Task: estimate the HSE06+D3(BJ) result for TiS2 (R-3m).
Answer: calculated lowest direct bandgap 1.225 eV

Task: estimate the HSE06+D3 result for C14H8S2 (P21/c).
Answer: calculated lowest direct bandgap 3.485 eV
When C14H8S2 (P21/c) is measured, the optical gap is 3.25 eV (powder, absorption edge in diffuse reflectance).

Task: estimate the evGW0@r2SCAN result for BaAg2GeSSe3 (P1).
Answer: calculated lowest direct bandgap 1.645 eV

Q: What does GLLB-SC give for SnGa4S7 (Pc)?
A: The calculated lowest direct bandgap is 3.830 eV.
Experiment gives it a band gap of 3.1 eV (monoclinic).

Task: estimate the HSE06 hybrid DFT result for Al2Ge2TeSe (P2/m) (constrained to the Al2Si2TeSe lattice).
Answer: calculated lowest direct bandgap 1.438 eV

Q: What does r2SCAN meta-GGA give for Na6AsPS8 (Pm) (under uniaxial strain of +2% in the [001] direction, other dimensions fixed)?
A: The calculated lowest direct bandgap is 2.542 eV.

Task: estimate the GW (G0W0@HSE06) result for Ga2BPAs2 (Imm2).
Answer: calculated lowest direct bandgap 1.579 eV

Q: What does DFT-LDA give for C12H10Cl2ZnN2O4 (P-1) (on the lattice of C12H10Cl2HgN2O4)?
A: The calculated lowest direct bandgap is 2.386 eV.

Q: What does DD-RSH-CAM give for CO2 (Pnma) (at 2 GPa)?
A: The calculated lowest direct bandgap is 12.31 eV.

Q: What does GLLB-SC give for KSrCO3F (P-6m2) (under biaxial strain of -2% in the (0001) plane)?
A: The calculated lowest direct bandgap is 8.805 eV.
In the lab, unstrained KSrCO3F (P-6m2) shows an optical gap of 6.36 eV (single crystal, UV transmission cut-off wavelength).

Task: estimate the HSE06 hybrid DFT result for MgHg3Te4 (P-4m2).
Answer: calculated lowest direct bandgap 0.649 eV and orientationally averaged effective hole mass (harmonic average) 0.133 mₑ

Task: estimate the r2SCAN meta-GGA result for Ga2AlPSe3 (Cm).
Answer: calculated lowest direct bandgap 1.030 eV